C16H20N4O4 (P-1): theory against experiment

Volume: calculated: r2SCAN+rVV10 9.02 Å³/atom | measured: 9.54 Å³/atom (100 K, diffraction)